{"compound": "Zr2GeSiO8", "space_group": "I-4", "method": "GLLB-SC", "hole mass (harmonic mean over directions) [m_e]": 1.864}
{"compound": "Pb8SSe7", "space_group": "Amm2", "system": "under uniaxial strain of +2% in the [100] direction, other dimensions fixed", "method": "rev-vdW-DF2", "uniaxial stress, positive in tension [GPa]": 2.279}
{"compound": "α-Ga2O3", "system": "(0001) in-plane biaxial strain of -1%", "method": "PBEsol", "strain normal to the (0001) plane [%]": 0.780}
{"compound": "CaLa2S4", "space_group": "I-42d", "system": "-1% biaxial strain in the (001) plane", "method": "vdW-DF2", "electron effective mass [electron masses]": 0.58}
{"compound": "SbTaAs2Cl2", "space_group": "P3m1", "system": "P = 2 GPa", "method": "PBE+D3(BJ)", "density of states within about 0.2 eV of the Fermi level [states/eV per atom]": 0.765}
{"compound": "NiPt", "space_group": "P-6m2", "system": "+3.6% uniaxial strain along [0001], other dimensions held", "method": "PET-OMat-S (machine-learned potential)", "energy relative to the unstrained cell [meV/atom]": 16.68, "uniaxial stress, positive in tension [GPa]": 10.39}
{"compound": "Pt2Ni2Ga3Al3", "space_group": "Pm", "system": "(001) in-plane biaxial strain of +3%", "method": "SevenNet-l3i5 (machine-learned potential)", "volume [Å³ per atom]": 16}
{"compound": "PtPdNi2Ge4", "space_group": "Pm", "system": "-3% uniaxial strain along [001]", "method": "PBE", "calculated band gap [eV]": 0.0}
{"compound": "Ga5AlN6", "space_group": "R3", "system": "uniaxial strain ε = +1% along [0001]", "method": "HSE06@PBE", "calculated band gap [eV]": 3.5}
{"compound": "Sr2ScS3F", "space_group": "I4mm", "system": "P = 1.5 GPa", "method": "revPBE", "remark": "doubtful", "electron effective mass [electron masses]": 0.38}
{"compound": "CsPbClBr2", "space_group": "P4/mmm", "system": "P = 1 GPa", "method": "LDA", "calculated band gap [eV]": 1.5, "measured": "CsPbClBr2 (phase not stated) at ambient pressure: band gap 2.57 eV (polycrystal)"}
{"compound": "LiMg6GaO8", "space_group": "P4/mmm", "system": "uniaxial strain ε = -2% along [110]", "method": "PBE", "lowest optical phonon at the zone centre (negative if imaginary) [cm⁻¹]": 149.3, "mean electronic relative permittivity": 3.415, "long-wavelength refractive index (mean over directions)": 1.848}
{"compound": "Si2GeN4", "space_group": "P21/m", "method": "HSE03", "calculated band gap [eV]": 4.8}
{"compound": "ZrSiO4", "space_group": "P-6m2", "method": "PBE", "remark": "doubtful", "hole mass (harmonic mean over directions) [m_e]": 2.310}
{"compound": "Ag5PS4Cl2", "space_group": "Amm2", "system": "+0.8% biaxial strain in the (010) plane", "method": "PBE", "remark": "without LO-TO splitting", "highest zone-center phonon [cm⁻¹]": 482}
{"compound": "Pd2Ni3", "space_group": "I4/mmm", "method": "PBEsol", "magnetic moment [μB per atom]": 0.5}
{"compound": "MgZnO2", "space_group": "P-4m2", "system": "+1.5% biaxial strain in (001), no Poisson relaxation", "method": "r²SCAN", "lowest optical phonon at the zone centre (negative if imaginary) [cm⁻¹]": 191.8, "mean electronic relative permittivity": 3.474}
{"compound": "Li5PS4Cl2", "space_group": "Amm2", "system": "uniaxial strain ε = -0.75% along [010]", "method": "GW (G0W0 from PBE)", "calculated smallest direct gap [eV]": 4.724}
{"compound": "La3C2I", "space_group": "P-3m1", "method": "PET-OMAD-S (machine-learned potential)", "elastic constant C44 [GPa]": 15.48, "Poisson's ratio (Hill average)": 0.381, "longitudinal speed of sound in a polycrystal [km/s]": 3.883, "transverse speed of sound in a polycrystal [km/s]": 1.701, "elastic Debye temperature [K]": 197.3}
{"compound": "NaTaO3", "space_group": "R3c", "method": "PBEsol", "formation energy [eV per atom]": -2.7, "measured": "NaTaO3 (orthorhombic perovskite, Pnma): formation enthalpy -1378 kJ/mol (powder, 298 K, oxide melt solution calorimetry with thermochemical cycle)"}
{"compound": "TaMoN2", "space_group": "P3m1", "system": "uniaxial strain ε = -0.5% along [0001]", "method": "PBEsol", "volume [Å³ per atom]": 10}
{"compound": "WMo3Se2Te6", "space_group": "P3m1", "system": "+1.5% uniaxial strain along [0001], other dimensions held", "method": "rVV10", "mean distance to the nearest neighbour [Å]": 2.707, "shortest distance from W to its first shell of neighbours [Å]": 2.607, "longest distance from W to its first shell of neighbours [Å]": 2.767}
{"compound": "ilmenite-type MnSnO3", "space_group": "R-3", "method": "PBEsol+U", "largest spin moment on one atom [μB]": 4.622}
{"compound": "delta-MoN", "space_group": "P63mc", "method": "r2SCAN+D3(BJ)+SOC", "density of states within about 0.4 eV of the Fermi level [states/eV per atom]": 0.371}
{"compound": "Ti3MoSi4", "space_group": "Pm", "method": "PBEsol", "formation energy [eV per atom]": -0.7}
{"compound": "SnSi2", "space_group": "Fm-3m", "method": "PBEsol", "density of states within about 0.2 eV of the Fermi level [states/eV per atom]": 0.595, "mean Fermi velocity [10⁵ m/s]": 10.92, "energy relative to the P-3m1 structure [meV/atom]": 509.9}
{"compound": "CdS", "space_group": "P63mc", "system": "(10-10) in-plane biaxial strain of -0.5%", "method": "SevenNet-l3i5 (machine-learned potential)", "energy relative to the unstrained cell [meV/atom]": 0.286, "mean in-plane stress, positive in tension [GPa]": -0.349}
{"compound": "CdHgZn2S4", "space_group": "P1", "system": "P1 ordered phase, 54% dissimilar pairs", "method": "PBEsol", "formation energy [eV per atom]": -0.6}
{"compound": "SnO", "space_group": "Cmc21", "system": "P = 4 GPa", "method": "rev-vdW-DF2", "hole mass (harmonic mean over directions) [m_e]": 0.901}
{"compound": "t-ZrO2", "method": "rigid-ion Morse (force field)", "remark": "doubtful: this method may have relaxed the cell to another structure than the given one", "bulk modulus [GPa]": 304, "measured": "ZrO2 (P21/c): bulk modulus 159 GPa (powder, 298 K, synchrotron X-ray diffraction under hydrostatic pressure)"}
{"compound": "Zn6S2Se3Te", "space_group": "Cm", "system": "-1.2% uniaxial strain along [010]", "method": "Stillinger-Weber (force field)", "energy relative to the unstrained cell [meV/atom]": 0.980, "uniaxial stress, positive in tension [GPa]": -1.167}
{"compound": "WCoAl10", "space_group": "R-3", "method": "LAK", "remark": "doubtful", "density of states within about 0.4 eV of the Fermi level [states/eV per atom]": 0.430}